Calculated properties

| compound | space group | system | theory | remark | volume [Å³/atom] | expt. |
|---|---|---|---|---|---|---|
| B4 Co1 Fe2 Ni1 | Amm2 | biaxially strained by -0.5% in the (010) plane | PET-OMat-S (machine-learned potential) | - | 7.9 | - |
| NiAs-type niobium monosulfide | - | -3% strain applied along the [11̄00] axis | HSE06 | - | 15.1 | unstrained NbS (P63/mmc): volume 15.42 Å³/atom (diffraction) |
| C1 Si3 Sn4 | Amm2 | biaxially strained by +0.5% in the (001) plane | r2SCAN | - | 24.4 | - |
| Nb1 S5 Ta1 | P4/nmm | - | MACE-MPA-0 (machine-learned potential) | doubtful: it relaxed to a cell whose proportions differ from the given one's by over 8% | 27.4 | - |
| Cr1 Nb7 | I4/mmm | - | GFN1-xTB (tight binding) | - | 17.7 | - |
| Mn₂N (dimanganese nitride) | P6₃/mmc | - | HSE06 | - | 8.5 | - |
| HfZrCu2Ga2 | P-6m2 | -0.5% uniaxial strain along [0001] | PBEsol | - | 15.9 | - |
| Pd3 Rh2 | R3̄m | -0.8% strain applied along the [11̄00] axis | r2SCAN | - | 14.4 | - |
| CrCo3 | P63/mmc | - | r2SCAN | - | 10.1 | - |
| LuNbO₄ (lutetium niobate) | I4₁/amd | - | r2SCAN | - | 14.1 | - |
| Ni1 Pt2 Ru3 | C2/m | - | LDA | - | 13.3 | - |
| Ni3 Pt2 Sn4 | P3m1 | - | r²SCAN+rVV10 | - | 17.2 | - |
| TiGaO3 | R3c | - | r2SCAN | - | 10.3 | - |
| Ti4AlN3 | P63/mmc | - | PBEsol | - | 11.1 | volume 11.33 Å³/atom (diffraction) |
| Fe5 Ir1 | Cmmm | at a pressure of 5 GPa | r2SCAN | - | 12.1 | - |
| Co2 Fe1 Ni1 | I4̄m2 | biaxially strained by -1.6% in the (001) plane | PBEsol | - | 10.4 | - |
| Cs2PbBr4 | C2/m | - | PBEsol | - | 38.6 | - |
| Ba1 Nb1 S3 | Pm3̄m | biaxially strained by +1.5% in the (001) plane | r²SCAN+SOC | - | 23.7 | - |
| C10 Hg1 Mn2 O10 | P1̄ | biaxially strained by +4.5% in the (010) plane | r²SCAN+rVV10 | - | 15.6 | unstrained C10 Hg1 Mn2 O10 (P-1): volume 16.19 Å³/atom (diffraction) |
| Ca4 Pb2 Zn1 | R3̄m | - | PET-MAD-S 1.6 (machine-learned potential) | - | 31.2 | - |
| F6 Mo1 Pb1 | R3̄ | - | CHGNet 0.3.0 (machine-learned potential) | - | 17.8 | - |
| Ga1 O2 V1 | R3̄m | - | MACE-MPA-0 (machine-learned potential) | doubtful: it relaxed to a cell whose proportions differ from the given one's by over 8% | 12.6 | - |
| ordered Ge₀.₄Si₀.₆ | Imma | biaxially strained by -2% in the (010) plane | r2SCAN | - | 20.4 | - |
| wurtzite zinc telluride | - | - | PBEsol | - | 28.0 | volume 27.59 Å³/atom (diffraction) |
| Cu2 Ge1 Hg1 S2 Te2 | Fmm2 | - | SG4 | - | 23.5 | - |
| BaPd3Ni2 | P6/mmm | - | HSE06 | - | 17.7 | - |
| Be2SnPbP4 | I-4 | - | PBEsol | - | 20.0 | - |
| Zr2Pt2Te3Se5 | Pm | -0.8% uniaxial strain along [010] | r²SCAN+rVV10 | - | 25.6 | - |
| Mg4 O8 Sn1 Ti1 | P1̄ | - | PBEsol | - | 12.2 | - |
| MnCoB2 | Pmc21 | at 4 GPa | r2SCAN | - | 7.9 | - |
| ordered YSi₁.₂₅Ge₀.₇₅ | C2 | - | optPBE-vdW | - | 20.7 | - |
| Nb1 Se6 Te2 Ti3 | P3m1 | - | r²SCAN+D3(BJ) | - | 23.5 | - |